DFT results

ordered In0.5Ga0.25Al0.25Sb in P-42m / PBEsol / lattice constant a 6.321 Å / lattice constant c 6.341 Å / density 5.332 g/cm³ / mean distance to the nearest neighbour 2.708 Å
LiF in Fm-3m, at 12 GPa / PBEsol / lattice constant a 3.835 Å / density 3.055 g/cm³ / mean distance to the nearest neighbour 1.917 Å / shortest distance from Li to its first shell of neighbours 1.917 Å / longest distance from Li to its first shell of neighbours 1.917 Å / change in volume -11.78 % [lab value: LiF (Fm-3m) at ambient pressure: a = 4.026 Å, density 2.635 g/cm³ (298 K)]
L21 ZrCu2In / PBEsol / lattice constant a 6.346 Å / density 8.659 g/cm³ / mean distance to the nearest neighbour 2.748 Å [lab value: a = 6.338 Å]
Ta3W3Al2 in R32 / PBEsol / lattice constant a 7.148 Å / lattice constant c 8.717 Å / density 14.83 g/cm³ / mean distance to the nearest neighbour 2.595 Å